Calculated properties

In experiments on MoO3 (orthorhombic alpha-MoO3, Pnma), the band gap is 3.2 eV.
Task: estimate the HSE06@PBE result for molybdenum(VI) oxide-II (P2_1/m, No. 11).
Answer: calculated band gap 3.35 eV

Task: estimate the HSEsol result for WMo3S3Te5 (Cm) (+3.6% shear strain between [010] and [001]).
Answer: calculated band gap 0.90 eV

Q: What does HSE06@PBE give for Re2O4Cl5 (P1, No. 1)?
A: The calculated band gap is 2.06 eV.

Q: What does GGA-PBEsol give for AuAlOSe (P4/nmm, No. 129)?
A: The calculated band gap is 0.00 eV.

In the lab, unstrained Sb2SeTe2 (alloy, R-3m) shows a band gap of 0.42 eV (98 K, FTIR).
Q: What does PBE+D3(BJ) give for Sb2SeTe2 (R-3m) (on the lattice of Ga2SeTe2)?
A: The calculated band gap is 0.00 eV.

Task: estimate the LAK result for Ta3Hf2C5 (I4/mmm, No. 139) (cell parameters taken from Ta3Ti2C5).
Answer: calculated band gap 0.00 eV

Q: What does GGA-PBEsol give for ordered Si0.5Sn0.5 (Imm2, No. 44) (-1% [100] uniaxial strain)?
A: The calculated band gap is 0.00 eV.

When unstrained SnCl2 (Pnma) is measured, the band gap is 3.9 eV (300 K, diffuse reflectance).
Q: What does GLLB-SC give for PbCl2-type stannous chloride (+1.5% (100) biaxial strain)?
A: The calculated band gap is 4.95 eV.

Task: estimate the GGA-PBEsol result for TiSi2O6 (C222, No. 21).
Answer: calculated band gap 4.10 eV

Q: What does revTPSS give for LaYLu2O6 (Pm) (-2% uniaxial strain along [100])?
A: The calculated band gap is 3.59 eV.

Task: estimate the revPBE result for In2AlGaO6 (R3).
Answer: calculated band gap 2.05 eV

Task: estimate the LAK result for AgBSi (P6_3/mmc, No. 194).
Answer: calculated band gap 0.00 eV

As measured, Ba0.5Sr0.5TiO3 (alloy, Pm-3m) has an optical gap of 3.05 eV (film, spin-coated at 5500 rpm on Si, annealed at 850 C, Tauc plot from reflectance).
Task: estimate the WC result for ordered Ba0.5Sr0.5TiO3 (Cm, No. 8).
Answer: calculated band gap 2.07 eV

Task: estimate the DFT-LDA result for AlB4N4P (R3m, No. 160).
Answer: calculated band gap 0.00 eV

Experimentally, In0.5Ga0.5P (R3m) has a band gap of 1.8 eV (CuPt-ordered, 298 K, approximate, spontaneously ordered sample).
Q: What does GW (G₀W₀@PBE) give for CuPt-ordered In0.5Ga0.5P (R3m, No. 160)?
A: The calculated band gap is 1.21 eV.

In the lab, Ge0.6Si0.4 (alloy, amorphous) shows an optical gap of 1.41 eV (film, hydrogenated alloy).
Q: What does HSE give for ordered Ge0.6Si0.4 (R3m, No. 160) (-1.5% (100) biaxial strain)?
A: The calculated band gap is 0.82 eV.

When unstrained BeTe (F-43m) is measured, the band gap is 2.8 eV (indirect).
Task: estimate the HSE06@PBE result for wurtzite beryllium telluride (-2.4% (0001) biaxial strain).
Answer: calculated band gap 2.66 eV

Measurements on GeTe (R3m) find an optical gap of 0.8 eV (crystalline, approximate absorption edge, probably Burstein-shifted above the true gap).
Task: estimate the HSE result for α-germanium telluride.
Answer: calculated band gap 0.81 eV

Q: What does GGA-PBE give for ZnFeNiO4 (Imma, No. 74) (+1% (100) biaxial strain, out-of-plane dimension fixed)?
A: The calculated band gap is 0.00 eV.

Task: estimate the r2SCAN+D3(BJ) result for double perovskite Ca2TiSiO6 (+1.5% (001) biaxial strain).
Answer: calculated band gap 2.78 eV

Q: What does GGA-PBE give for YGe2SbTe5 (P3m1) (at 4 GPa)?
A: The calculated band gap is 0.32 eV.

Task: estimate the GGA-PBE result for CoSb6Te2 (P-62m, No. 189) (external pressure of 3 GPa).
Answer: calculated band gap 0.00 eV

Task: estimate the GGA-PBEsol result for CoPtCu (P3m1) (on the lattice of CoAgCu).
Answer: calculated band gap 0.00 eV

Q: What does WC give for FePtPdNi (Pmm2, No. 25) (+3.6% (001) biaxial strain)?
A: The calculated band gap is 0.00 eV.

Q: What does revPBE give for C3Si (P-4m2) (-1% biaxial strain in the (001) plane)?
A: The calculated band gap is 1.10 eV.

Experimentally, unstrained NaSbO3 (ilmenite, R-3) has a band gap of 3.6 eV.
Task: estimate the GGA-PBEsol result for ilmenite sodium antimonate (R-3, No. 148) (-0.5% (0001) biaxial strain).
Answer: calculated band gap 2.87 eV

Experiment gives SiO2 (P42/mnm) an optical gap of 8.75 eV (single crystal, 290 K, optical absorption threshold).
Task: estimate the DFT-LDA result for rutile-type silica.
Answer: calculated band gap 5.37 eV

Q: What does GW (G₀W₀@PBE) give for ordered AlP0.75As0.25 (Amm2, No. 38) (+2% (001) biaxial strain)?
A: The calculated band gap is 1.97 eV.

Q: What does PBE0@PBE give for ordered W0.5Mo0.5S1.5Se0.5 (P3m1, No. 156)?
A: The calculated band gap is 1.86 eV.

Q: What does GGA-PBE give for ordered Cd0.5Hg0.5Te (P3m1, No. 156) (external pressure of 2 GPa)?
A: The calculated band gap is 0.00 eV.

Q: What does PBE0@PBE give for ordered Al0.75Ga1.25O3 (P1, No. 1)?
A: The calculated band gap is 5.32 eV.

Task: estimate the PBE+D3(BJ) result for ordered MoSSe0.75Te0.25 (P3m1, No. 156) (+2.25% (0001) biaxial strain, out-of-plane dimension fixed).
Answer: calculated band gap 0.00 eV